DFT results

trigonal SnPb₂Se₃ in No. 164 (under 2 GPa pressure) was studied in B3LYP, where its calculated smallest direct gap equals 1.008 eV. As measured, SnPb2Se3 (alloy, Fm-3m) has a band gap of 0.1 eV (film, doped, 2 K, infrared Landau-level magneto-spectroscopy).
Within SevenNet-0 (machine-learned potential), MgSiO3 in Imm2 (started as Imm2) (remark: without LO-TO splitting) is found to have a top optical phonon of 864 cm-1. Experiment gives MgSiO3 (R-3) a highest zone-centre phonon of 802 cm⁻¹ (powder, 293 K, Raman spectroscopy).